## Sn$_3$SrS$_4$ (Pm, no. 6)
TASK results
calculated VBM–CBM gap: 1.5 eV

## InSrIO$_6$ (P-31c, no. 163)
r2SCAN meta-GGA results
enthalpy of formation: -1.6 eV/atom

## Hf$_2$B$_3$ (Cmcm, no. 63), (010) surface
r2SCAN meta-GGA results
workfunction: 4.0 eV

## V$_2$MnTeO$_7$ (P-1, no. 2), (001) surface
r2SCAN meta-GGA results
surface energy γ: 0.3 J/m2

## TiMg$_4$N$_4$ (Cmcm, no. 63), temperature: 900, carriers: holes, doping: 19
r2SCAN meta-GGA results
AMSET-calculated p-type mobility at 900 K along the axis with the second-highest mobility: 1 cm²/Vs
relative contribution of polar optical phonons to hole scattering in the pure crystal at 900 K: 82 %
hole POP scattering rate at 900 K (undoped crystal): 444.9 per ps
μ$_h$ (p = 10¹⁹ cm⁻³, 900 K, AMSET): 1 cm²/Vs
hole conductivity σ$_p$ from AMSET (10¹⁹ holes/cm³, 900 K): 1 S/cm
peak thermoelectric power factor (PF) for holes along the most favorable axis calculated with AMSET at 900 K: 10.7 μW/(cm K²)

## MnSrPF (P4/nmm, no. 129), wavelength: 179
HSE06 with independent particles results
linear absorption coefficient at a wavelength of 179 nm from HSE06 hybrid-functional bands: 84.52 per μm
electronic dielectric constant ε$_∞$ (HSE06, IPA): 6.09

## Nb$_3$FeSe$_6$ (P6$_3$22, no. 182)
Meep, on r²SCAN results
wire grid polarizer contrast ratio at 365 nm: 23.3 dB
wire-grid transmission for the passed polarisation at 365 nm: 67 %

## cubic perovskite strontium titanium oxide, (110) surface
r²SCAN+rVV10 results
ionization potential (IP): 6.4 eV
measured: SrTiO3 (cubic perovskite, Pm-3m): ionisation energy 7.5 eV ((001) face, photoelectron spectroscopy)

## WGeAs (C2/m, no. 12), (110) surface
DFT (PBEsol) results
workfunction: 4.9 eV

## BiIn2GaS6 (P21/m)
r²SCAN's bands fitted to HSE06's (with spin-orbit coupling) results
HSE06+SOC band gap of the bands used: 2.33 eV

## HgReTi$_2$ (Fm-3m, no. 225), (111) surface
r²SCAN+rVV10 results
workfunction: 4.0 eV

## tetragonal yttrium digermanate
HSE06 hybrid DFT results
calculated VBM–CBM gap: 5.8 eV